{"formula": "L12 Pd3Sn", "case": "ε_biax = -0.75% in the (111) plane", "xc": "LDA", "frequency of the lowest Γ-point optical mode (negative values denote imaginary frequencies) [1/cm]": 116.3}
{"formula": "In3GaSe2S2", "sg": "R3m", "xc": "HSE06+D3(BJ)", "C13 [GPa]": 14.90, "C33 [GPa]": 45.30, "C44 [GPa]": 13.59, "νH": 0.255}
{"formula": "Rh2MnAl", "sg": "P4/mmm", "xc": "HISS", "calculated Eg [eV]": 0.00}
{"formula": "Li4ZrS4", "sg": "I-42m", "xc": "PET-OMAD-S+D3(BJ) (machine-learned potential)", "enthalpy of formation [eV atom⁻¹]": -1.39}
{"formula": "Al4AsSb3", "sg": "P-4m2", "case": "-2% uniaxial strain along [100]", "xc": "PBEsol", "E(ε) − E(0) [meV per atom]": 2.980, "uniaxial stress σ (positive in tension) [GPa]": -1.720}
{"formula": "Rb2PdCd2Cl8", "sg": "C2/m", "xc": "PET-OMat-S (machine-learned potential)", "frequency of the highest optical mode at Γ in the computed cell [1/cm]": 320.4}
{"formula": "LaZr3", "sg": "Cmmm", "xc": "MACE-MPA-0 (machine-learned potential)", "K0 [GPa]": 72}
{"formula": "Hg5S2SeTe2", "sg": "R3m", "xc": "PBEsol", "GH [GPa]": 13.96, "E_VRH [GPa]": 38.21, "C11 [GPa]": 67.80, "C12 [GPa]": 41.57, "C13 [GPa]": 34.48, "C33 [GPa]": 78.67}
{"formula": "Ru3As2P10", "sg": "P1", "xc": "PBEsol", "volume [Å3/atom]": 15.9}
{"formula": "AgSnGaF6", "sg": "P312", "case": "ε_biax = -3% in the (11-20) plane", "xc": "TASK", "calculated min. direct gap [eV]": 3.938}
{"formula": "SrPt3Zn2", "sg": "P6/mmm", "xc": "SevenNet-0 (machine-learned potential)", "C44 [GPa]": 33.19, "νH": 0.365, "vL (polycrystal) [km s⁻¹]": 3.955, "polycrystalline transverse sound velocity [km s⁻¹]": 1.823, "Debye temperature from elastic constants [K]": 230.3}
{"formula": "Ti3Pt3Pb2Si", "sg": "P3m1", "xc": "PET-OMat-S (machine-learned potential)", "frequency of the lowest Γ-point optical mode (negative values denote imaginary frequencies) [1/cm]": 52.25, "orientation-averaged phonon thermal conductivity at room temperature [W/mK]": 8.130, "κL perpendicular to c at room temperature [W/mK]": 8.497, "lattice thermal conductivity κL along c at room temperature [W/mK]": 7.397, "directionally averaged lattice thermal conductivity at room temperature without isotope scattering [W/mK]": 8.182}
{"formula": "Ba2InO3F", "sg": "P4/nmm", "case": "+1% biaxial strain in the (001) plane", "xc": "HSE06", "calculated Eg [eV]": 3.60, "lab value": "unstrained Ba2InO3F (P4/nmm): band gap 4.28 eV (powder, diffuse reflectance)"}
{"formula": "PbCdSn2S4", "sg": "P2/m", "xc": "LAK", "volume [Å3/atom]": 25.7}
{"formula": "Ga3Al3As4Sb2", "sg": "Cm", "xc": "PBEsol", "GH [GPa]": 34.91, "E_VRH [GPa]": 88.24, "frequency of the highest optical mode at Γ in the computed cell [1/cm]": 358.8, "νH": 0.264, "estimated Vickers hardness (empirical correlation) [GPa]": 5.271, "vL (polycrystal) [km s⁻¹]": 4.832}
{"formula": "Ag2AuAsSe4", "sg": "I-4", "xc": "r²SCAN+D3(BJ)", "volume [Å3/atom]": 25.5}
{"formula": "MgPt2Ga", "sg": "I4/mmm", "xc": "HSE06", "calculated Eg [eV]": 0.00}
{"formula": "LaGa3Al2", "sg": "P-3m1", "xc": "MACE-MPA-0 (machine-learned potential)", "frequency of the lowest Γ-point optical mode (negative values denote imaginary frequencies) [1/cm]": 80.69}
{"formula": "SrCu3Si2", "sg": "P6/mmm", "xc": "r2SCAN", "enthalpy of formation [eV atom⁻¹]": -0.15}
{"formula": "LiSi2P3", "sg": "Imm2", "case": "+0.75% shear strain between [001] and [100]", "xc": "SevenNet-l3i5 (machine-learned potential)", "remark": "without LO-TO splitting", "ω_max(Γ) [1/cm]": 490}
{"formula": "Sc2AsPSe6Te2", "sg": "P1", "xc": "r²SCAN50", "calculated Eg [eV]": 3.12}
{"formula": "WVTe4", "sg": "R3m", "xc": "PBEsol+DMFT", "maximum dynamically screened moment of a d shell in the paramagnetic state [μ_B]": 0.783, "maximum short-time (τ = 0) d-shell moment [μ_B]": 2.010, "quasiparticle mass enhancement 1/Z": 1.715}
{"formula": "CuAu2AsS4", "sg": "I-42m", "case": "fixed CuAu2AsSe4 cell", "xc": "HSE06", "remark": "without LO-TO splitting", "ω_max(Γ) [1/cm]": 304}
{"formula": "ordered TaZr0.5Ti0.5N2", "sg": "P3m1", "xc": "PBEsol", "volume [Å3/atom]": 10.5}